cubic CsHgCl3 (Pm-3m): theory against experiment

### Volume
| source | value | notes |
|---|---|---|
| r²SCAN | 30.2 Å³/atom | calculated |
| GGA-PBEsol | 29.38 Å³/atom | calculated |
| DFT-LDA | 28.43 Å³/atom | calculated |
| GGA-PBE | 31.51 Å³/atom | calculated |
| PBEsol+SOC | 29.13 Å³/atom | calculated |
| PW91 | 31.19 Å³/atom | calculated |
| MACE-MPA-0 (machine-learned potential) | 31.6 Å³/atom | calculated |
| HSE | 30.5 Å³/atom | calculated |
| M06-SX | 30.37 Å³/atom | calculated |
| TPSS | 31.35 Å³/atom | calculated |
| r²SCAN+rVV10 | 29.46 Å³/atom | calculated |
| HSE06+D3 | 29.26 Å³/atom | calculated |
| SevenNet-0 (machine-learned potential) | 31.69 Å³/atom | calculated |
| PBEsol+D3 | 29.45 Å³/atom | calculated |
| lab | 32.20 Å³/atom | diffraction |

### Lattice constant a
| source | value | notes |
|---|---|---|
| GGA-PBE | 5.401 Å | calculated |
| r²SCAN | 5.33 Å | calculated |
| GGA-PBEsol | 5.278 Å | calculated |
| lab | 5.45 Å | perovskite, cubic perovskite cell |